Q: What does GGA-PBEsol give for SnCoLi2S4 (#121)?
A: The atomic volume is 20.2 A^3/atom.
In the lab, SnCoLi2S4 (Pc) shows a volume of 21.15 Å³/atom (296 K, diffraction).

Task: estimate the HISS result for Al2STe2 (#44).
Answer: atomic volume 29.3 A^3/atom

Q: What does r²SCAN give for ZnO (#160) (uniaxial strain ε = +3% along [0001])?
A: The atomic volume is 12.0 A^3/atom.
In experiments on unstrained ZnO (P63mc), the volume is 11.90 Å³/atom (293 K, diffraction).

Task: estimate the PET-OMat-S (machine-learned potential) result for Sn2Ca (#164) (uniaxial strain ε = +3% along [11-20]).
Answer: atomic volume 31.0 A^3/atom

Q: What does r2SCAN+SOC give for AuAg9 (#123)?
A: The atomic volume is 17.3 A^3/atom.

Q: What does PET-MAD-S 1.6 (machine-learned potential) give for AlGa2Zr (#123)?
A: The atomic volume is 17.1 A^3/atom.

Q: What does HSE06 give for cubic ZrO2 (Fm-3m)?
A: The atomic volume is 10.9 A^3/atom.
When it is measured, the volume is 11.34 Å³/atom (diffraction).

Q: What does r2SCAN+D4 give for GaCuSSe (#24)?
A: The atomic volume is 19.9 A^3/atom.

Task: estimate the WC result for ordered GaP0.25As0.5Sb0.25 (#121).
Answer: atomic volume 23.9 A^3/atom

Task: estimate the LDA result for V3S2 (#139).
Answer: atomic volume 13.7 A^3/atom

Task: estimate the rev-vdW-DF2 result for MoN (#194).
Answer: atomic volume 10.0 A^3/atom
As measured, MoN (P63mc) has a volume of 10.01 Å³/atom (diffraction).

Task: estimate the r2SCAN+SOC result for W6MoTa (#65).
Answer: atomic volume 16.1 A^3/atom

Task: estimate the PET-OMat-S (machine-learned potential) result for Al2RuY (#63).
Answer: atomic volume 18.9 A^3/atom

Task: estimate the optB86b-vdW result for ZrPS (#129).
Answer: atomic volume 16.8 A^3/atom

Q: What does PBEsol+D3 give for ordered Al0.6Ga0.4P0.2As0.8 (#44) (at a pressure of 2 GPa)?
A: The atomic volume is 21.8 A^3/atom.

Task: estimate the LDA result for ZnAuSr2 (#38).
Answer: atomic volume 27.3 A^3/atom